DFT results

CaLaAlSiN4 (P21) by HSE06 hybrid DFT -> V/N 13.2 A^3/atom
Cs5Nb12O32 (P2/m) by r2SCAN meta-GGA -> magnetic moment per atom 0.00 μ_B/atom
Hg3Te2Br2 (I213) by HSE06 hybrid DFT -> calculated Eg (direct) 2.66 eV, calculated band gap with SOC 2.47 eV [observed: band gap = 2.7 eV (cubic)]
CsIn2GaTh3Te3 (Immm) by r²SCAN+rVV10 -> ΔHf -0.91 eV atom⁻¹
BaPbIn2Ge8N14 (P3) by r2SCAN meta-GGA -> V/N 12.9 A^3/atom
Sr2LaN2Cl(01-13) surface (P-3m1) by r2SCAN meta-GGA -> γ_surf 0.55 J m⁻²
ScZr5Ru8Bi2 (P4/mmm) by r²SCAN+rVV10 -> V/N 17.1 A^3/atom
La4Co3Si3 (Amm2) by r2SCAN meta-GGA (remark: the magnetic order is undecided) -> maximum magnetic moment on an individual atom 1.53 μ_B, spontaneous magnetization 0.01 T, absolute DOS spin polarization at EF 33 %, energy advantage of parallel spin alignment over the best alternative arrangement -2 meV per magnetic atom
ordered ReSe1.5S0.5 (P-1) by r²SCAN+rVV10 -> V/N 20.4 A^3/atom
Ta7Si5As6Se (P-4m2) by r2SCAN meta-GGA -> shear modulus G 108 GPa, tensile modulus 268 GPa
La3GaC (Pnma) by DFT (PBEsol) -> crystallographic density Dx 6.31 g/cm3, energy relative to the most stable decomposition products 52 meV per atom, N(EF) 0.40 per eV per atom
SmAgTe2 (P21/c), neutral vacant Te site (Vac_Te), Te-rich by r²SCAN+rVV10 -> formation energy 1.93 eV
Sr4Bi2Te (I-42d), (100) surface by r2SCAN meta-GGA -> γ_surf 0.53 J m⁻²
Ir3O8(3-1-21) surface (R-3), slab: large by r2SCAN meta-GGA -> H2O adsorption energy (r2SCAN) -0.77 eV, NH3 adsorption energy (r2SCAN) -1.49 eV, r2SCAN adsorption energy difference (H2O minus NH3) 0.72 eV
Ba2Pd3PtTl2In2(101) surface (Pm) by r2SCAN meta-GGA -> γ_surf 0.72 J m⁻²
TiTaVCo3Sn2Bi (Cm) by DFT (PBEsol) -> ΔHf -0.27 eV atom⁻¹
CrPa2O8(110) surface (P-1), spin-paired calculation by r2SCAN meta-GGA -> γ_surf 0.43 J m⁻²
MoB2O6 (Pmn21) by r2SCAN meta-GGA -> V/N 12.3 A^3/atom
LiAl7O2N6 (P2/m) by r2SCAN meta-GGA -> V/N 10.5 A^3/atom
Zr7AgGa2 (P4/mmm), neutral vacant Ga site (Vac_Ga) by DFT (PBEsol) -> ΔM_tot per vacancy 0.00 μ_B
ThCo3 (Pnma) by r2SCAN meta-GGA -> shear modulus G 33 GPa, tensile modulus 91 GPa
ordered Cd0.5Zn0.5Te(100) surface (P-4m2) by r²SCAN+rVV10 -> γ_surf 0.40 J m⁻²
YMg3BeB15 (Pm) by r2SCAN meta-GGA -> shear modulus G 105 GPa, tensile modulus 257 GPa
AgAlTeS (I212121) by r²SCAN+rVV10 -> V/N 25.2 A^3/atom
tetragonal TlInTe2 (I4/mcm) by r2SCAN meta-GGA -> calculated Eg (direct) 1.07 eV
Y3ThCu8(011) surface (Pmm2) by r2SCAN meta-GGA -> γ_surf 1.21 J m⁻²
Th8Zn5Ga3Si10 (P3m1) by r2SCAN meta-GGA -> bulk modulus 106 GPa
K2MgZnAs2 (Ibam) by DD-r²SCANH with spin-orbit coupling -> calculated bandgap energy 2.05 eV
Ca(BF4)2 (Pnma) by r2SCAN meta-GGA -> V/N 12.6 A^3/atom [observed: Ca(BF4)2 (Pbca): volume = 12.56 Å³/atom (diffraction)]
Ni8OSe15 (P1) by HSE06 hybrid DFT -> calculated bandgap energy 1.17 eV
Li8Ag31AuF40(100) surface (P1) by r2SCAN meta-GGA -> γ_surf 0.55 J m⁻²
NbO(PO4) (P212121), (100) facet by r²SCAN+rVV10 -> ionization potential 9.19 eV